Computed values

Compound  Space group  System  Theory  Remark  Result  observed
Bi₂S₃ (bismuth trisulfide)  -  2D slab  GGA-PBE  -  ionisation energy 6.4 eV  -
Ga2Al3P4As  Cm  (010) surface, 7.8 Å film  GGA-PBE  -  calculated direct band gap 1.524 eV  -
CdZnLi₄Cl₈  F-43m, no. 216  -  SCAN  doubtful: it includes the strain energy of another functional's geometry  formation energy from the elements -1.8 eV per atom  -
HgZnSeTe  R3m  -  r2SCAN+D3(BJ)  -  incompressibility 52 GPa  -
ThGe₂ (thorium digermanide)  -  (001)-oriented film, about 10 Å thick  r²SCAN  -  work function 3.5 eV  -
ZrSe2  P21/c  (100) surface, 6.4 Å film  HSE06  -  calculated bandgap energy 0.5 eV  bulk ZrSe2 (phase not stated): band gap = 1.2 eV (single crystal, 298 K, indirect, E perpendicular to c, optical transmission)
(110) AuLi₃ surface  Fm-3m, no. 225  13.2 Å film  rSCAN  -  work function 3.2 eV  -
Zr₃CN₂  P-1, no. 2  neutral native N interstitial, 24-atom cell  GGA-PBE  -  maximum host-atom displacement 0.201 angstrom  -
WNbS₂Se₂  P-6m2, no. 187  Ta-for-Nb substitution, 1 in 4  LDA  -  near-Fermi-level density of states (DOS, window half-width ≈ 0.4 eV) 0.390 states/eV per atom  -
cubic BaSnO3  Pm-3m  -  PBE+D3(BJ)  -  calculated widest gap in the density of states around EF 0.915 eV; calculated occupied-unoccupied gap 0.915 eV  band gap = 2.95 eV (cubic perovskite, single crystal, optical transmission)
Al4PAs2Sb  Cm  -  r²SCAN  -  calculated bandgap energy 1.2 eV  -
Li₂MnF₆ (lithium hexafluoromanganate(IV))  P4₂/mnm, no. 136  neutral Li vacancy, 36-atom cell  TPSS  -  M_tot per cell 11 μB; highest spin magnetic moment among all atomic sites 2.593 μB  -
CuCo₄IrMoW  Pm, no. 6  -  MS2  -  near-Fermi-level density of states (DOS, window half-width ≈ 0.4 eV) 0.871 states/eV per atom  -
MgSnN₂ (magnesium tin nitride)  P3m1, no. 156  (11-20) surface plane, 6.8 Å film  HSE06  -  calculated direct band gap 1.412 eV  bulk MgSnN2 (alloy, Fm-3m): band gap = 2.3 eV
Si₅C₃Sn₂  Imm2, no. 44  -  r²SCAN  -  calculated bandgap energy 0.0 eV  -
Co₃B (tricobalt boride)  Pnma, no. 62  (010) surface plane, 9.8 Å film  r²SCAN  -  work function 4.1 eV  -
InGa3TeSe3  P3m1  neutral Ga vacancy (site 3 of 3), under +2% of biaxial strain in the (0001) plane (on the ordered crystal's own axes), 32-atom cell  PBE+D3(BJ)  -  average outward breathing displacement of the defect's nearest neighbours 0.101 angstrom; maximum host-atom displacement 0.926 angstrom  -
BiInPBr  -  S-for-Br substitution in a sheet, under +2% of biaxial strain in its plane, 11.1% S  revTPSS  doubtful  work function 5.3 eV  -
FeLiF₃  P2₁3, no. 198  neutral Li vacancy, 40-atom cell  GGA-PBEsol  -  average outward breathing displacement of the defect's nearest neighbours 0.204 angstrom; maximum host-atom displacement 0.216 angstrom  -
B2 AlCo  Pm-3m  -  PET-OMat-S (machine-learned potential)  -  polycrystalline shear modulus in the Voigt-Reuss-Hill approximation 101.7 GPa; Young's modulus (Voigt–Reuss–Hill average) 255.8 GPa; Poisson's ratio (Voigt–Reuss–Hill average) 0.258; vL (polycrystal) 7.116 km s⁻¹; S-wave velocity of the polycrystalline material 4.064 km s⁻¹; Debye temperature derived from elastic moduli 594.1 K  Young's modulus = 300 GPa, Debye temperature = 630 K (calorimetric, adiabatic low-temperature calorimetry)
vacancy-ordered double perovskite rubidium hexachloroplatinate(IV)  Fm-3m, no. 225  -  GGA-PBEsol  -  atomic volume 27 Å^3/atom  volume = 26.81 Å³/atom (diffraction)
(110) B2 AlPd surface  Pm-3m, no. 221  8.7 Å film  RPBE  -  near-Fermi-level density of states (DOS, window half-width ≈ 0.2 eV) 0.411 states/eV per atom  -
Si₃GeSn₂  P3m1, no. 156  Bi-for-Sn substitution (site 1 of 2), 25% Bi  revTPSS  -  near-Fermi-level density of states (DOS, window half-width ≈ 0.4 eV) 0.251 states/eV per atom  -
(0001) C40 tantalum disilicide surface  -  11.0 Å film  GGA-PBE  -  near-Fermi-level density of states (DOS, window half-width ≈ 0.2 eV) 0.736 states/eV per atom  -
wolframite-type scandium orthotantalate  -  Zr-for-Sc substitution, 1 in 4  PET-OMat-S (machine-learned potential)  -  substitution energy E_sub 0.8 eV  -
(11-20) GaIn₄Sb₅ surface  R3m, no. 160  4.6 Å film  GGA-PBE  -  surface formation energy 0.3 J/m2  -
Nb₄As₃P  Cm, no. 8  C-for-P substitution, 1 in 6  GGA-PBEsol  -  near-Fermi-level density of states (DOS, window half-width ≈ 0.4 eV) 0.325 states/eV per atom  -
(11-20) WC-type niobium mononitride surface  P-6m2, no. 187  8.9 Å film  GGA-PBE  -  work function 4.1 eV  NbN (phase not stated): work function = 3.92 eV
(100) CuZrSiAs surface  P4/nmm, no. 129  5.5 Å film  GGA-PBEsol  doubtful: the k-mesh, or the interpolation on it, may be too coarse  near-Fermi-level density of states (DOS, window half-width ≈ 0.2 eV) 0.605 states/eV per atom  -
CoCl₂ (cobalt dichloride)  P-3m1, no. 164  2D slab, 2 layers  TPSS  -  highest spin magnetic moment among all atomic sites 2.544 μB  -
MoWS₂Se₂  P-6m2, no. 187  Sb-for-W substitution, 1 in 4  GGA-PBE  doubtful  M_tot per cell 0.000 μB; highest spin magnetic moment among all atomic sites 0.000 μB  -
Ru5Rh  C2/m  (100) surface, 13.1 Å film  GGA-PBEsol  -  near-Fermi-level density of states (DOS, window half-width ≈ 0.2 eV) 1.234 states/eV per atom  -